Calculated properties

PBE0 gives pyrite FeS2 in Pa-3 (on the r2SCAN structure) a theoretical least direct gap of 2.96 eV.

When Cs2Ag2TiS4 (P42/mcm) is measured, the optical gap is 2.44 eV (at an unstated temperature, from optical measurements). PBE0 predicts that Cs2Ag2TiS4 in P42/mcm has a theoretical band gap of 3.16 eV.

BLYP predicts that tetragonal barium molybdate (remark: the highest polar mode's) has a TO phonon at Γ of 774 cm⁻¹.

In experiments on Y2SiO5 (C2/c), the electronic permittivity is 3.12 (middle principal value, infrared generalized ellipsometry). B3LYP gives X2 phase yttrium orthosilicate an electronic permittivity of 3.12.